First-principles data

With G0W0@r²SCAN, we obtain for B6C2F12 (R-3) a calculated minimum direct band gap (G0W0+SOC) of 11.17 eV and a calculated minimum direct gap minus fundamental gap from G0W0 with spin-orbit coupling of 0.06 eV. Calculations on Sc4Mg3Ag3 (P4/mmm) with r2SCAN meta-GGA yield a calculated band gap of 0.00 eV. With HSE06 hybrid DFT, we obtain for CuNiF7 (C2/c) a calculated band gap of 1.81 eV. With r2SCAN meta-GGA, we obtain for Fe4Co4PtGa (P4/mmm) a modulus of rigidity (G) of 88 GPa and a Young's modulus (Y) of 229 GPa. Calculations on Y5FeRh4H30 (R-3m) with DFT (PBEsol) yield a V/N of 7.7 Å3/atom. With r²SCAN+rVV10, we obtain for SrMg2O3 (Immm) a modulus of rigidity (G) of 78 GPa and a Young's modulus (Y) of 194 GPa. Calculations on Mg4V3O7 (R-3) with HSE06 hybrid DFT yield a calculated band gap of 3.11 eV. With the RPA on formation and cohesion (on r²SCAN's orbitals), we obtain for CaSiN2 (I-42d) a formation energy from exact exchange plus RPA correlation (EXX+RPA) of -1.33 eV atom⁻¹ and a RPA cohesive energy of 5.22 eV atom⁻¹. Calculations on CaMgMo2N4 (P21/m) with r2SCAN meta-GGA yield a net magnetization of 0.00 μB per atom. Calculations on Sc2MgGeP4 (R-3m) with r²SCAN+rVV10 yield a net magnetization of 0.00 μB per atom. Calculations on L12 Fe3Ge with DFT (PBEsol) yield a highest magnetic moment on any atom of 2.12 Bohr magnetons, a net magnetization of 1.58 T, a modulus of the electron spin polarization P(EF) of 70 % and an energy advantage of parallel spin alignment over the best alternative arrangement of 90 meV per magnetic atom. Experimentally, it has an ordered moment of 2.2 μB (for Fe, by magnetisation measurements) and a saturation moment per atom of 1.65 μB (cubic). Calculations on BaSiAs2S6 (C2) (no spin) with r2SCAN meta-GGA yield a mass density of 2.90 g cm⁻³ and an energy of cohesion of 3.85 eV atom⁻¹.